compound  symmetry  system  method  remark  result  experimental value
orthorhombic dilithium sulfide  Pnma  -1% isotropic strain within the (100) plane  DD-r2SCANH  -  calculated min. direct gap 6.209 eV  -
tetragonal yttrium copper silicide YCu$_{4}$Si$_{2}$  I4/mmm  -  PET-OMat-S (machine-learned potential)  -  heat of formation -0.19 eV atom⁻¹  -
trigonal rubidium lithium cadmium fluoride RbLiCdF$_{6}$  P312  -  PET-MAD-S 1.6 (machine-learned potential)  without LO-TO splitting  highest phonon wavenumber at q = 0 (without LO–TO splitting) 463 cm^-1  -
cubic strontium tin fluoride SrSnF$_{6}$  Fm$\bar{3}$m  -  HSE12  -  calculated min. direct gap 8.701 eV  -
CuO  F-43m  +2.4% uniaxial strain along [110]  MS2  -  N(E) within ~0.2 eV of E$_{F}$ 1.146 states/eV per atom; mean Fermi velocity ⟨v$_{F}$⟩ 2.830 10⁵ m/s  -
trigonal elemental selenium  -  -  PET-MAD-S 1.6+D3(BJ) (machine-learned potential)  -  mean atomic volume 27.6 A^3/atom  volume 26.10 Å³/atom (diffraction)
ZrRu2Ge  Fm-3m  -  PET-OMat-S (machine-learned potential)  -  mean atomic volume 15.5 A^3/atom  -
cubic B$_{4}$As$_{3}$N  P$\bar{4}$3m  -  vdW-DF3-opt2  -  energy relative to the composition-weighted average of BN and BAs in their F$\bar{4}$3m forms 449.3 meV per atom  -
trigonal indium gallium phosphide InGa$_{2}$P$_{3}$  P3m1  -  PBEsol on HSE06 bands with spin–orbit coupling  -  μ$_{h}$ in the basal plane at 300 K 272.1 cm²/Vs; out-of-plane (c-axis) hole mobility at 300 K 72.27 cm²/Vs; hole mobility at 300 K averaged over directions in the strained plane 272.1 cm²/Vs; hole drift mobility perpendicular to the plane of strain (T = 300 K) 72.27 cm²/Vs  -
TaNbMo2  Fm-3m  -  hybrid DFT (HSE06)  doubtful  N(E) within ~0.2 eV of E$_{F}$ 0.591 states/eV per atom  -
monoclinic tin(IV) hydride  C2/c  external pressure of 1 GPa  PET-OMat-S+D3(BJ) (machine-learned potential)  -  lowest q = 0 optical phonon frequency ν$_{opt}$ (minus sign if imaginary) 32.57 cm^-1  -
orthorhombic InGa$_{3}$PBi$_{3}$  Pmm2  lattice fixed to that of InGa$_{3}$PSb$_{3}$  DFT (PBEsol)  -  calculated E$_{gap}$ 0.00 eV  -